r²SCAN run on scheelite-type YAsO4 finished: formation energy = -2.61 eV/atom
r2SCAN+rVV10 run on S3O8 (P1, #1) finished: V/N = 14.7 A^3/atom
r²SCAN run on Ga2SrBr5F (P212121, #19) finished: formation energy = -1.66 eV/atom
r2SCAN+D4 run on AlLi4H3O2 (P-3m1, #164) finished: net magnetization = 0.00 μB/atom
phonons alone in PBEsol, at 300 K run on LaSiH (Cmcm, #63) finished: electron mean free path at 300 K = 16.3 nm
r2SCAN+rVV10 run on TlNa2SbS4 (P-421c, #114) finished: formation energy = -0.77 eV/atom
HSE06 run on beta-TeO2 (Pbca, #61) finished: computed smallest direct band-gap energy Eg,dir = 3.29 eV, computed Eg^SOC = 3.21 eV; vs experimental value: optical gap = 3.7 eV (optical absorption)
r²SCAN run on Tc3B4C (P-6m2, #187) finished: V/N = 9.2 A^3/atom